First-principles data

Q: What does r²SCAN give for AuFe2Pd6 in C2/m?
A: The volume is 14.8 Å³ per atom.

Q: What does r2SCAN+rVV10 give for C10H10Br2O6 in Cc?
A: The volume is 10.8 Å³ per atom.

Task: estimate the r²SCAN result for C2ReTb2 in Pnma.
Answer: volume 16.7 Å³ per atom

Q: What does r²SCAN give for Co3PdSb8 in P2/m?
A: The volume is 21.0 Å³ per atom.

In experiments on K3ErCl6 (P21/c), the volume is 29.79 Å³/atom (diffraction).
Q: What does r2SCAN+rVV10 give for K3ErCl6 in P21/c?
A: The volume is 28.6 Å³ per atom.

Task: estimate the r2SCAN+rVV10 result for CsRbSe2 in P-62m.
Answer: volume 41.1 Å³ per atom

Task: estimate the r2SCAN+rVV10 result for O8Tc2Y in P-3m1.
Answer: volume 14.9 Å³ per atom

Task: estimate the r²SCAN result for Ni8PtZr3 in R3m.
Answer: volume 13.2 Å³ per atom

Q: What does r²SCAN give for Ga2InRh5Y2 in P4/mbm?
A: The volume is 17.1 Å³ per atom.

Q: What does r²SCAN give for MgNi5P2 in Immm?
A: The volume is 12.1 Å³ per atom.

Task: estimate the r2SCAN+rVV10 result for F4InSb in P21/c.
Answer: volume 17.5 Å³ per atom

Q: What does r2SCAN+rVV10 give for K2NpRh2Se6 in C2/m?
A: The volume is 25.6 Å³ per atom.